## Cd2OS (I-42d)
vdW-DF2 results
average volume per atom: 22.7 Å³ per atom

## BaSr<sub>2</sub>ZrAl<sub>2</sub>O<sub>9</sub> (P-3m1, No. 164)
HSEsol results
average volume per atom: 11.9 Å³ per atom

## SiS<sub>2</sub> (Cc, No. 9)
optB88-vdW results
average volume per atom: 23.1 Å³ per atom
experiment: SiS2 (I-42d): volume = 21.34 Å³/atom (diffraction)

## Ta<sub>3</sub>Nb<sub>5</sub>Mo<sub>4</sub> (I4/mmm, No. 139)
HSE03 results
average volume per atom: 17.0 Å³ per atom

## Y<sub>2</sub>RuPtZn (Imm2, No. 44)
r2SCAN+rVV10 results
average volume per atom: 19.9 Å³ per atom

## MnCo (Pm-3m), +3.6% biaxial strain in the (110) plane
MEAM (force field) results
average volume per atom: 11.8 Å³ per atom

## MgZnTe<sub>2</sub> (P-4m2, No. 115), under biaxial strain of -0.75% in the (001) plane
r²SCAN results
average volume per atom: 30.9 Å³ per atom

## CrNi5 (F-43m)
SevenNet-0 (machine-learned potential) results
remark: not the ground state
average volume per atom: 11.6 Å³ per atom

## CaSnO<sub>3</sub> (R-3, No. 148), uniaxial strain ε = -3% along [11-20]
r²SCAN results
average volume per atom: 13.3 Å³ per atom
experiment: unstrained CaSnO3 (R-3): volume = 13.29 Å³/atom (diffraction)

## Ca<sub>2</sub>GaSbO<sub>6</sub> (C2/m, No. 12)
Hartree-Fock+SOC results
average volume per atom: 11.4 Å³ per atom

## Ca<sub>2</sub>Mg<sub>2</sub>Au<sub>4</sub>AlGa (C222, No. 21)
PBEsol results
average volume per atom: 20.8 Å³ per atom

## InGaAl2N4 (R3m), -3.6% biaxial strain in the (0001) plane
r²SCAN results
average volume per atom: 11.2 Å³ per atom

## Zr<sub>4</sub>RhCu (Cmmm, No. 65)
LDA results
average volume per atom: 18.2 Å³ per atom

## MnF<sub>3</sub> (Pm-3m, No. 221)
r²SCAN results
average volume per atom: 14.0 Å³ per atom
experiment: MnF3 (C2/c): volume = 12.55 Å³/atom (diffraction)

## TaMoRu3Pt3 intermetallic (P-6m2, no. 187)
PET-OMAD-S (machine-learned potential) results
average volume per atom: 14.5 Å³ per atom

## Zr2SSe3 (P-3m1)
r2SCAN+rVV10 results
average volume per atom: 25.0 Å³ per atom

## ZnGa<sub>3</sub>Ge<sub>4</sub> (Imm2, No. 44)
PBEsol results
average volume per atom: 18.1 Å³ per atom

## Sc<sub>3</sub>ZrSn<sub>2</sub> (P-4m2, No. 115)
r²SCAN results
average volume per atom: 23.7 Å³ per atom

## AsSCl (P2<sub>1</sub>/m, No. 11)
HSE06+D3(BJ) results
average volume per atom: 22.6 Å³ per atom

## MgCd<sub>2</sub>Zn (Fm-3m, No. 225)
PBEsol results
average volume per atom: 19.1 Å³ per atom

## CaLaRu<sub>2</sub>Sn<sub>2</sub> (P4mm, No. 99), under biaxial strain of +3% in the (001) plane
rev-vdW-DF2 results
average volume per atom: 25.9 Å³ per atom

## LaAu<sub>5</sub> (P6/mmm, No. 191)
HSE06 results
average volume per atom: 21.2 Å³ per atom

## ScCoIr2B2 (Cccm), +2% biaxial strain in the (010) plane
GAM results
average volume per atom: 12.2 Å³ per atom

## Mg<sub>2</sub>AuRh (P4/mmm, No. 123)
mBEEF results
average volume per atom: 15.5 Å³ per atom